MACE-MPA-0 (machine-learned potential) run on Mg2La3Au3Sn (Amm2) finished: volume per atom = 26 A^3/atom
HSE06 run on Ba₂ScTaO₆ (P4/mmm) finished: computed bandgap = 2.5 eV [observed: Ba2ScTaO6 (Fm-3m): band gap = 4.66 eV (powder, diffuse reflectance)]
HLE16 run on Sc₃NO₃ (P2₁/m), (010) surface plane, 6.3 Å thick finished: IP = 6.3 eV
r²SCAN run on K₄RhO₅ (I4), neutral interstitial Cu (Cuᵢ), 30-site supercell finished: total magnetic moment per cell = 8 μ_B, maximum spin magnetic moment on a single atom = 1.243 μ_B